[PBEsol] AgSeF5 in Cc, no. 9: lattice constant a = 8.284 Å, unit cell dimension b = 6.608 Å, c-axis length = 8.604 Å, β (conventional cell) = 108.8 deg
[r2SCAN] Mo2Al in P-3m1, no. 164: lattice constant a = 4.421 Å, c-axis length = 2.716 Å, density ρ = 7.908 g/cm^3, mean nearest-neighbor separation = 2.664 Å, minimum atomic pair distance r_min = 2.638 Å
[r2SCAN] MgLa2YO in P4/mmm, no. 123, sulfur-on-oxygen substitution, site fraction 1/6: lattice constant a = 5.280 Å, c-axis length = 4.793 Å, average nearest-neighbor distance at the 6-coordinate dopant site = 2.726 Å, ΔV_atom/V_atom = 4.653 %
[r2SCAN] cubic CaSiO3 perovskite in Pm-3m, Re substituting for Si, 1 in 8: lattice constant a = 3.626 Å, average nearest-neighbor distance at the 6-coordinate dopant site = 1.948 Å, ΔV_atom/V_atom = 4.711 %
[HSE06] α-NaAlH4: lattice constant a = 4.977 Å, c-axis length = 11.05 Å, density ρ = 1.310 g/cm^3, mean nearest-neighbor separation = 1.759 Å, minimum atomic pair distance r_min = 1.632 Å; vs measured: a = 5.021, c = 11.346 Å (diffraction), density 1.28 g/cm³ (tetragonal)
[r2SCAN] Sc4InGa2N7 in I4mm, no. 107, oxygen-on-nitrogen substitution (site 5 of 7), x_O = 14.3%: lattice constant a = 3.176 Å, c-axis length = 31.37 Å, average nearest-neighbor distance at the 6-coordinate dopant site = 2.324 Å, ΔV_atom/V_atom = 1.193 %
[r²SCAN+D3(BJ)] HgIrCl6 in C2: lattice constant a = 6.463 Å, unit cell dimension b = 11.24 Å, c-axis length = 5.954 Å, density ρ = 5.003 g/cm^3, mean nearest-neighbor separation = 2.364 Å, β (conventional cell) = 111.7 deg
[r2SCAN] Au in Im-3m, no. 229, iron at a substitutional site, site fraction 1/32: lattice constant a = 3.271 Å, average nearest-neighbor distance at the 8-coordinate dopant site = 2.751 Å, ΔV_atom/V_atom = -0.716 %
[r2SCAN] MgMoPt6 in P4/mmm, no. 123, aluminum-on-magnesium substitution, site fraction 1/4: lattice constant a = 3.923 Å, c-axis length = 7.885 Å, average nearest-neighbor distance at the 12-coordinate dopant site = 2.781 Å, ΔV_atom/V_atom = -0.280 %
[r2SCAN] Sn2Ge7Si3 in Cm, no. 8: lattice constant a = 15.14 Å, unit cell dimension b = 4.056 Å, c-axis length = 9.717 Å
[r2SCAN] Ba3HfSn2O9 in P-3m1, Na substituting for Ba (site 2 of 2), 1 in 9: lattice constant a = 5.851 Å, c-axis length = 7.175 Å, average nearest-neighbor distance at the 12-coordinate dopant site = 2.962 Å, ΔV_atom/V_atom = -0.482 %
[r2SCAN] Pb3SnS4 in P21/m, no. 11: lattice constant a = 7.347 Å, unit cell dimension b = 4.198 Å, c-axis length = 13.96 Å
[r2SCAN] Sc8CS4 in R-3m, no. 166: lattice constant a = 7.056 Å, c-axis length = 17.21 Å
[r2SCAN] Ca2Rh4AlSi3 in C222, no. 21, antimony-on-silicon substitution (4-fold site), site fraction 1/9: lattice constant a = 5.852 Å, unit cell dimension b = 5.845 Å, c-axis length = 10.03 Å, average nearest-neighbor distance at the 4-coordinate dopant site = 2.638 Å, ΔV_atom/V_atom = 1.955 %
[PBEsol] Mn in Cmcm, no. 63: lattice constant a = 2.439 Å, unit cell dimension b = 9.103 Å, c-axis length = 7.470 Å
[HSE06] rutile GeO2 in P42/mnm, no. 136, tellurium-on-oxygen substitution, site fraction 1/32: lattice constant a = 4.546 Å, c-axis length = 2.893 Å, average nearest-neighbor distance at the 3-coordinate dopant site = 2.426 Å, ΔV_atom/V_atom = 7.484 %
[r2SCAN] wurtzite MgSe in P63mc, no. 186, chlorine-on-selenium substitution, site fraction 1/18: lattice constant a = 4.222 Å, c-axis length = 6.841 Å, average nearest-neighbor distance at the 4-coordinate dopant site = 2.646 Å, ΔV_atom/V_atom = 0.822 %
[r2SCAN] LiLuC2O6 in R-3, In substituting for Lu, 1 in 4: lattice constant a = 4.782 Å, average nearest-neighbor distance at the 6-coordinate dopant site = 2.179 Å, ΔV_atom/V_atom = -1.140 %
[r2SCAN] ordered Sn1.5Si1.5N4 in P-6, no. 174, bismuth-on-silicon substitution, site fraction 1/6: lattice constant a = 8.385 Å, c-axis length = 3.233 Å, average nearest-neighbor distance at the 4-coordinate dopant site = 2.158 Å, ΔV_atom/V_atom = 6.127 %
[r2SCAN] NbW2C3 in P-6m2, no. 187, sulfur-on-carbon substitution (next to 6 W), site fraction 1/12: lattice constant a = 2.977 Å, c-axis length = 8.672 Å, average nearest-neighbor distance at the 6-coordinate dopant site = 2.326 Å, ΔV_atom/V_atom = 2.991 %
[r2SCAN] FeNi4Zn3 in P4/mmm, Ag substituting for Ni (next to 4 Fe, 4 Ni and 4 Zn), 6.25% Ag: lattice constant a = 2.651 Å, c-axis length = 13.37 Å, average nearest-neighbor distance at the 12-coordinate dopant site = 2.626 Å, ΔV_atom/V_atom = 1.641 %
[r²SCAN+D3(BJ)] 2H-TaS2, cadmium-on-tantalum substitution, site fraction 1/8: lattice constant a = 3.355 Å, c-axis length = 12.15 Å, average nearest-neighbor distance at the 6-coordinate dopant site = 2.617 Å, ΔV_atom/V_atom = 2.555 %
[PBEsol] TiTaCo3Cu in R3m, no. 160, tungsten-on-titanium substitution, site fraction 1/4: lattice constant a = 4.735 Å, c-axis length = 11.32 Å, average nearest-neighbor distance at the 16-coordinate dopant site = 2.774 Å, ΔV_atom/V_atom = -0.055 %
[r2SCAN] NaCl-type KI: lattice constant a = 7.092 Å, density ρ = 3.091 g/cm^3, mean nearest-neighbor separation = 3.546 Å, average distance between I and its 6 nearest neighbours = 3.546 Å; vs measured: a = 7.05 Å (298 K), density 3.12 g/cm³ (NaCl type)